[PBEsol] tetragonal Ta (space group P42/mnm), ε_[001] = -2%, uniaxial: unit-cell edge length a = 10.19 Å, lattice constant c = 5.175 Å, density ρ = 16.77 g/cm3, average nearest-neighbor distance = 2.697 Å, shortest Ta nearest-neighbour distance = 2.583 Å, d_max from Ta to its first coordination shell = 3.333 Å [lab value: unstrained Ta (β, P42/mnm): a = 10.194, c = 5.313 Å, density 16.326 g/cm³]
[PBEsol] Mo6Cu7 (space group R-3m), +3% biaxial strain in the (0001) plane: unit-cell edge length a = 4.917 Å, lattice constant c = 25.18 Å, density ρ = 9.643 g/cm3, average nearest-neighbor distance = 2.459 Å, shortest Mo nearest-neighbour distance = 2.356 Å, d_max from Mo to its first coordination shell = 3.080 Å
[PBE] LaFe3Si2 (space group P6/mmm), (0001)-plane biaxial strain: -1.2%: unit-cell edge length a = 5.240 Å, lattice constant c = 3.738 Å, density ρ = 6.774 g/cm3, average nearest-neighbor distance = 2.508 Å, shortest La nearest-neighbour distance = 3.026 Å, d_max from La to its first coordination shell = 3.218 Å
[PBEsol] MgCdZnO3 (space group Cm), Cm ordering, 50% unlike pairs: unit-cell edge length a = 12.33 Å, b lattice parameter = 3.349 Å, lattice constant c = 7.983 Å, density ρ = 5.222 g/cm3, average nearest-neighbor distance = 2.005 Å
[r2SCAN] beta-HGaO2 (space group Pmn21), (001)-plane biaxial strain: +1%: unit-cell edge length a = 2.988 Å, b lattice parameter = 4.390 Å, lattice constant c = 4.874 Å, density ρ = 5.338 g/cm3, average nearest-neighbor distance = 1.390 Å, shortest Ga nearest-neighbour distance = 1.938 Å [lab value: unstrained HGaO2 (orthorhombic, Pnma): density 5.23 g/cm³ (298 K)]
[r2SCAN+D3(BJ)] PbSnI6 (space group R3): unit-cell edge length a = 7.630 Å, lattice constant c = 20.14 Å, density ρ = 5.335 g/cm3, average nearest-neighbor distance = 2.930 Å, shortest I nearest-neighbour distance = 2.886 Å, d_max from I to its first coordination shell = 3.246 Å
[PBE+D3(BJ)] ordered WS1.25Se0.75 (space group Cm), (100)-plane biaxial strain: +3%: unit-cell edge length a = 25.17 Å, b lattice parameter = 3.296 Å, lattice constant c = 5.706 Å, density ρ = 8.156 g/cm3, average nearest-neighbor distance = 2.459 Å, shortest W nearest-neighbour distance = 2.425 Å
[PBE] In4Ga2P5As (space group Pm), +1% biaxial strain in the (100) plane: unit-cell edge length a = 5.789 Å, b lattice parameter = 4.165 Å, lattice constant c = 12.54 Å, density ρ = 4.549 g/cm3, average nearest-neighbor distance = 2.491 Å, shortest In nearest-neighbour distance = 2.560 Å
[PBEsol] Sr2FeVO6 (space group P4/mmm): unit-cell edge length a = 3.812 Å, lattice constant c = 7.600 Å, density ρ = 5.685 g/cm3, average nearest-neighbor distance = 2.037 Å
[PBE] rhombohedral KAsF6: unit-cell edge length a = 7.597 Å, lattice constant c = 7.402 Å, density ρ = 3.070 g/cm3, average nearest-neighbor distance = 1.924 Å, shortest F nearest-neighbour distance = 1.776 Å, d_max from F to its first coordination shell = 1.776 Å [lab value: a = 7.39 Å (single crystal, single-crystal XRD)]
[PBE+U] PrYCr2O6 (space group Imm2): unit-cell edge length a = 5.474 Å, b lattice parameter = 7.813 Å, lattice constant c = 5.508 Å
[PBE] GaAlP2 (space group P3m1), +0.8% uniaxial strain along [0001]: unit-cell edge length a = 3.877 Å, lattice constant c = 6.433 Å, density ρ = 3.146 g/cm3, average nearest-neighbor distance = 2.382 Å, shortest P nearest-neighbour distance = 2.378 Å, d_max from P to its first coordination shell = 2.403 Å
[PBE] AgAu3Cu2Sn2 (space group Pm), (001)-plane biaxial strain: -1.5%: unit-cell edge length a = 5.426 Å, b lattice parameter = 4.190 Å, lattice constant c = 6.666 Å, density ρ = 11.87 g/cm3, average nearest-neighbor distance = 2.704 Å, shortest Ag nearest-neighbour distance = 2.697 Å
[PBE] FeCo2Pt (space group Cm), ε_[001] = +0.75%, uniaxial: unit-cell edge length a = 8.933 Å, b lattice parameter = 5.268 Å, lattice constant c = 6.404 Å, density ρ = 12.20 g/cm3, average nearest-neighbor distance = 2.547 Å, shortest Co nearest-neighbour distance = 2.513 Å
[PBE] Tm5Ni2Bi (space group I4/mcm): unit-cell edge length a = 7.560 Å, lattice constant c = 13.46 Å
[PBE+U] LuMn3Fe4O12 (space group Immm): unit-cell edge length a = 7.486 Å, b lattice parameter = 7.503 Å, lattice constant c = 7.514 Å
[PBE] Sn3Si2C3 (space group Amm2), at 3 GPa: unit-cell edge length a = 3.375 Å, b lattice parameter = 6.171 Å, lattice constant c = 13.60 Å, density ρ = 5.255 g/cm3, average nearest-neighbor distance = 1.988 Å, shortest Si nearest-neighbour distance = 2.120 Å
[PBE] ordered CoGe0.25Si0.75 (space group Pm), pressure: 16 GPa: unit-cell edge length a = 5.321 Å, b lattice parameter = 2.832 Å, lattice constant c = 5.920 Å, density ρ = 7.309 g/cm3, average nearest-neighbor distance = 2.248 Å, mean Co-site bond distance (CN = 10) = 2.469 Å
[PBEsol] Cu2ZnHfSe4 (space group I-4), ε_[001] = -1%, uniaxial: unit-cell edge length a = 5.647 Å, lattice constant c = 11.23 Å, density ρ = 6.371 g/cm3, average nearest-neighbor distance = 2.420 Å, shortest Se nearest-neighbour distance = 2.399 Å, d_max from Se to its first coordination shell = 2.523 Å
[PBEsol] Pb2ZrSnO6 (space group P4mm), -1% biaxial strain in the (110) plane: unit-cell edge length a = 4.117 Å, lattice constant c = 8.211 Å, density ρ = 8.597 g/cm3, average nearest-neighbor distance = 2.136 Å, shortest Pb nearest-neighbour distance = 2.545 Å, d_max from Pb to its first coordination shell = 2.580 Å
[PBEsol] K3Li3PAs (space group R3m), (0001)-plane biaxial strain: -0.8%: unit-cell edge length a = 5.809 Å, lattice constant c = 21.79 Å, density ρ = 1.908 g/cm3, average nearest-neighbor distance = 2.770 Å, shortest K nearest-neighbour distance = 3.233 Å, d_max from K to its first coordination shell = 4.031 Å
[PBE] double perovskite Ba2YNbO6, (111)-plane biaxial strain: -0.5%: unit-cell edge length a = 8.492 Å, density ρ = 5.993 g/cm3, average nearest-neighbor distance = 2.227 Å, shortest Nb nearest-neighbour distance = 2.005 Å, d_max from Nb to its first coordination shell = 2.005 Å, εzz (z normal to the (111) plane) = 0.427 % [lab value: unstrained Ba2YNbO6 (Fm-3m): a = 8.432 Å (diffraction); unstrained Ba2YNbO6 (Fm-3m): density 6.11 g/cm³]
[PBEsol] B11 ZrAg (space group P4/nmm): unit-cell edge length a = 3.445 Å, lattice constant c = 6.529 Å, density ρ = 8.534 g/cm3, average nearest-neighbor distance = 2.877 Å [lab value: a = 3.471, c = 6.603 Å (B11)]
[rev-vdW-DF2] Ge4S2SeTe (space group Pm) (remark: doubtful): unit-cell edge length a = 4.477 Å, d_max from Te to its first coordination shell = 3.394 Å
[PBE] Si4GeC3 (space group Cm), ε_[010] = +0.75%, uniaxial: unit-cell edge length a = 12.37 Å, b lattice parameter = 3.242 Å, lattice constant c = 5.792 Å, density ρ = 3.560 g/cm3, average nearest-neighbor distance = 1.972 Å, shortest Si nearest-neighbour distance = 1.903 Å
[PBE] CuO (space group P42/mmc), ε_[110] = -2%, uniaxial: unit-cell edge length a = 2.945 Å, lattice constant c = 5.157 Å, density ρ = 5.912 g/cm3, average nearest-neighbor distance = 1.957 Å, shortest O nearest-neighbour distance = 1.957 Å, d_max from O to its first coordination shell = 1.957 Å [lab value: unstrained CuO (C2/c): density 6.45 g/cm³ (298 K)]
[PBE] ErLa2Mn6Si6 (space group I4/mmm): unit-cell edge length a = 3.965 Å, lattice constant c = 31.63 Å
[r2SCAN+rVV10] SnReS4 (space group P2/m): unit-cell edge length a = 5.545 Å, b lattice parameter = 3.387 Å, lattice constant c = 6.480 Å, density ρ = 5.917 g/cm3, average nearest-neighbor distance = 2.418 Å, interaxial angle β in the conventional cell = 92.69 degrees
[PBE+D3(BJ)] TiSnS4 (space group P-3m1), (0001)-plane biaxial strain: -1.6%: unit-cell edge length a = 3.474 Å, lattice constant c = 11.46 Å, density ρ = 4.085 g/cm3, average nearest-neighbor distance = 2.484 Å, shortest Ti nearest-neighbour distance = 2.436 Å, d_max from Ti to its first coordination shell = 2.436 Å
[PBE+U] Dy2Mn3Sb3O14 (space group C2/m): unit-cell edge length a = 12.54 Å, b lattice parameter = 7.343 Å, lattice constant c = 7.245 Å, interaxial angle β in the conventional cell = 124.6 degrees
[PBE] ordered In0.5Ga1.5O3 (space group Cm): unit-cell edge length a = 12.80 Å, b lattice parameter = 3.177 Å, lattice constant c = 6.010 Å, density ρ = 5.851 g/cm3, average nearest-neighbor distance = 1.910 Å, interaxial angle β in the conventional cell = 102.9 degrees
[PBEsol] Pd4Ni3 (space group R-3m), magnetic ordering: ferromagnetic: unit-cell edge length a = 2.665 Å, lattice constant c = 44.32 Å, density ρ = 11.00 g/cm3, average nearest-neighbor distance = 2.529 Å